{"compound": "DyIr2B", "space_group": "P6222", "method": "PBE", "ρ_calc [g cm⁻³]": 14.60, "energy above the lowest-energy combination of other phases [meV per atom]": 82, "total density of states (TDOS) at E_F [per eV per atom]": 0.55}
{"compound": "Ca2Mg3N4", "space_group": "P63/mmc", "method": "r2SCAN", "cell volume per atom [Å^3/atom]": 12.7}
{"compound": "Rh2O3", "space_group": "C2/m", "system": "start: r²SCAN", "experiment": "Rh2O3 (III, Pbca): band gap 1.2 eV", "method": "G0W0@r²SCAN", "minimum direct G0W0 band gap (r2SCAN starting point) [eV]": 1.79, "G₀W₀/r²SCAN gap difference E_g(direct) − E_g(fundamental) [eV]": 0.02}
{"compound": "CuY₂O₄", "space_group": "I4/mmm, #139", "method": "r²SCAN+rVV10", "formation energy per atom [eV per atom]": -2.84}
{"compound": "V2W3C5", "space_group": "P-6m2", "method": "r2SCAN", "ρ_calc [g cm⁻³]": 12.08, "energy above the lowest-energy combination of other phases [meV per atom]": 107, "energy of cohesion [eV per atom]": 7.37, "total density of states (TDOS) at E_F [per eV per atom]": 0.37}
{"compound": "Pd₂ScB", "space_group": "P6₂22, #180", "method": "r2SCAN", "theoretical energy band gap [eV]": 0.00}
{"compound": "vanadium(II) bromide", "space_group": "P312, #149", "experiment": "VBr2 (P-3m1): formation enthalpy -87.3 kcal/mol (298 K)", "method": "r²SCAN+rVV10", "formation energy per atom [eV per atom]": -1.22}
{"compound": "LiBF4", "space_group": "F222", "experiment": "LiBF4 (P3121): volume 12.67 Å³/atom (200 K, diffraction)", "method": "r2SCAN", "cell volume per atom [Å^3/atom]": 16.4}
{"compound": "NiMnVO5", "space_group": "C2/c", "method": "r²SCAN+U", "maximum atomic magnetic moment μ_max [Bohr magnetons]": 3.38, "magnetization [T]": 0.25, "lowest energy among non-FM spin configurations, referenced to FM [meV per magnetic atom]": -7.7}
{"compound": "ScHSe", "space_group": "P-6m2", "method": "r2SCAN", "formation energy per atom [eV per atom]": -1.41}
{"compound": "silver hexafluorosilicate", "space_group": "P-3m1, #164", "method": "HSE06", "theoretical energy band gap [eV]": 4.48}
{"compound": "ReRbN₃Cl₅", "space_group": "Immm, #71", "system": "transition: Néel", "method": "r²SCAN linear response, Monte Carlo", "linear-response Néel temperature T_N [K]": 61}